First-principles data

* In5AlP4Sb2 (space group Cm, No. 8), under uniaxial strain of +1% in the [010] direction: r²SCAN maximum first-shell bond length around antimony 2.832 Å, mean strain normal to the load axis -0.266 %
* AuAg4 (space group Immm): PBEsol lowest zone-centre optic mode frequency (negative when imaginary) 56.35 cm^-1
* MgLaNi2In2 (space group P-3m1): MACE-MPA-0 (machine-learned potential) single-crystal elastic constant C44 28.22 GPa, ν_H 0.314, polycrystalline longitudinal elastic wave velocity v_l 3.877 km/s, transverse wave speed c_T in a polycrystalline solid 2.018 km/s, Debye temperature (elastic) 243.5 K
* RhCuAl4 (space group C2/m, No. 12): MACE-MPA-0 (machine-learned potential) (remark: without LO-TO splitting) top zone-centre optical mode 370 cm^-1
* Ti7Fe4Co2 (space group C2/m, No. 12), external pressure of 3 GPa: r²SCAN (remark: doubtful) density of electronic states g(E) within roughly 0.4 eV on either side of the Fermi level 0.904 states/eV per atom, spin polarization near E_F 0.33 %, highest spin moment of any atom 2.267 μ_B
* CsAg2TlSe2 (space group P-3m1): GAM calculated band gap 0.3 eV
* InSb3S2Te4 (space group Pm, No. 6), biaxially strained by +1% in the (001) plane: HSE06+D3 calculated direct gap E_g,dir 1.079 eV, strain energy E_s 1.225 meV/atom, average in-plane stress (tensile positive) 0.663 GPa
* C2Cl4N3P (space group Cmcm, No. 63), under uniaxial strain of -1% in the [001] direction: HSE06+D3 unit-cell parameter a 7.289 Å, length of lattice vector b 12.89 Å, lattice parameter c 8.679 Å, theoretical density 1.946 g/cm^3, mean distance to the closest neighbouring atom 1.553 Å, shortest center-to-vertex distance in the Cl coordination polyhedron 1.721 Å
* SC16 GaAs, biaxially strained by +0.8% in the (001) plane: r²SCAN+D3(BJ)-ATM strain energy E_s 1.218 meV/atom, average in-plane stress (tensile positive) 1.190 GPa
* CmPt2 (space group Fd-3m), at 6 GPa: N12 net magnetization 2.3 Bohr magnetons per atom
* Fe6AlGe2 (space group P-62m, No. 189): PBEsol single-crystal elastic constant C13 138.9 GPa, single-crystal elastic constant C33 210.7 GPa, single-crystal elastic constant C44 32.99 GPa, highest spin moment of any atom 2.169 μ_B, ν_H 0.385, polycrystalline longitudinal elastic wave velocity v_l 5.366 km/s
* PbHgSe2 (space group Pmc21, No. 26): PBEsol E_form -0.2 eV per atom
* Ga2AlSb2As (space group C2221): r²SCAN calculated direct gap E_g,dir 0.788 eV
* CuTa2O6 (space group Cmmm, No. 65): PBEsol density of electronic states g(E) within roughly 0.4 eV on either side of the Fermi level 0.263 states/eV per atom, spin polarization near E_F -75.40 %, highest spin moment of any atom 0.622 μ_B
* Sr4Ni3P (space group Pmm2, No. 25): r²SCAN E_form -0.3 eV per atom
* C6H2F4O2 (space group P21/c, No. 14), external pressure of 1.5 GPa: HSE06+D3 calculated direct gap E_g,dir 4.351 eV
* Sc2Rh4ZnAl (space group R-3m, No. 166), in the unit cell of Sc2Rh4ZnSn: HSE06 calculated band gap 0.0 eV
* Au2SnSb2 (space group R-3m, No. 166), biaxially strained by -3% in the (0001) plane: HSE06 atomic volume 24 Å3/atom
* FeCoPd4Ni10 (space group C2/m), +1% uniaxial strain along [010], other dimensions held: r²SCAN net magnetization 0.8 Bohr magnetons per atom
* Pd3Ag2 (space group P4/mmm, No. 123), biaxially strained by -1% in the (001) plane: r²SCAN unit-cell parameter a 2.767 Å, lattice parameter c 20.47 Å, theoretical density 11.33 g/cm^3, mean distance to the closest neighbouring atom 2.767 Å, shortest center-to-vertex distance in the Pd coordination polyhedron 2.767 Å, maximum first-shell bond length around palladium 2.847 Å
* C38H22 (space group P21/c, No. 14): HSE06+D3(BJ) (remark: doubtful: the cell isn't fully relaxed) electron effective mass 3.03 mₑ
* Hg4Sn4S2Te5Se (space group P2/m, No. 10): PBEsol density of electronic states g(E) within roughly 0.4 eV on either side of the Fermi level 0.344 states/eV per atom
* Nb5B6 (space group Cmmm), -1.6% biaxial strain in the (100) plane: PET-OMAD-S (machine-learned potential) atomic volume 10 Å3/atom
* Y2Ag2In3 (space group C2/m, No. 12): r²SCAN E_form -0.4 eV per atom
* HfTi2Se6 (space group C2/m): PBEsol atomic volume 23 Å3/atom
* PtMo2Se2Te4 (space group P-6m2, No. 187): r²SCAN (remark: doubtful: it includes the strain energy of another functional's geometry) E_form -0.2 eV per atom
* HfPdNiGa (space group F-43m), on the lattice of TiPdNiGa: LDA density of electronic states g(E) within roughly 0.2 eV on either side of the Fermi level 0.596 states/eV per atom, average v_F 3.906 10⁵ m/s, highest spin moment of any atom 0.000 μ_B
* tetragonal BaCu2S2, under uniaxial strain of +0.75% in the [110] direction: vdW-DF-cx lowest zone-centre optic mode frequency (negative when imaginary) 81.55 cm^-1
* PdSn3 (space group Cmce), +0.5% biaxial strain in the (001) plane: PBEsol atomic volume 22 Å3/atom [lab value: unstrained PdSn3 (Cmce): volume 22.60 Å³/atom (diffraction)]
* ZrTa3Pt2Ge4 (space group Cm, No. 8), under uniaxial strain of -1% in the [001] direction: HSE06 density of electronic states g(E) within roughly 0.2 eV on either side of the Fermi level 0.288 states/eV per atom, strain energy E_s 0.736 meV/atom, axial stress under uniaxial loading (tensile positive) -1.377 GPa
* Nb4InAlC2 (space group P-6m2, No. 187): optB88-vdW atomic volume 15 Å3/atom
* LaFCl2 (space group P63/mmc, No. 194), under biaxial strain of +1.6% in the (0001) plane, other dimensions fixed: HSE06+BSE (remark: doubtful) electron–hole binding energy of the lowest direct excitonic state 1.449 eV, excitation energy of the lowest-lying bright excitonic state 4.736 eV, refractive index at λ = 589 nm from the Bethe–Salpeter equation 1.830